Compound & Space group & Functional & Remark & Result & experimental value \\
\hline
monoclinic InS & C2/m & rVV10 & - & atomic volume 27 Å^3/atom & InS (Pnnm): volume 23.29 Å³/atom (diffraction) \\
monoclinic LiH$_{2}$I & P2$_{1}$/m & r2SCAN+D3(BJ) & doubtful & lowest zone-center optical phonon frequency (negative if imaginary) -101.1 1/cm & - \\